crystal, symmetry, functional, volume [Å³/atom], measured
CaCuAl4, Cmcm, DFT (r2SCAN), 17.9, -
HfPtSi2, Cmcm, DFT (r2SCAN), 16.1, -
C6H8AgN3O2, P21, r2SCAN+rVV10, 9.1, "volume 9.62 Å³/atom (296 K, diffraction)"
Pr2Co5B2, Cmcm, DFT (r2SCAN), 13.1, -
Sc4NiIr2, R-3m, DFT (r2SCAN), 18.3, -
RbMgUCl6, P-31c, r2SCAN+U, 32.9, -
Pb2Pm2O7, Fd-3m, DFT (r2SCAN), 14.5, -
Ce4AmO10, I4/mmm, DFT (r2SCAN), 13.3, -
HfZrC, P3m1, DFT (r2SCAN), 17.0, -
Cs2CoNbS4, P-1, r2SCAN+rVV10, 30.0, -
ZnCoTe3O8, C2, r2SCAN+U, 14.7, -
Pu4Sb2AsN2, C2/m, DFT (r2SCAN), 23.1, -
Y3Ag5Zn6, Immm, DFT (r2SCAN), 18.9, -
HfNbNiGe2, C2/m, DFT (r2SCAN), 15.7, -
WPt14Cu, P4/mmm, DFT (r2SCAN), 15.1, -
Rb2KPuCl6, P21/c, r2SCAN+U, 34.0, -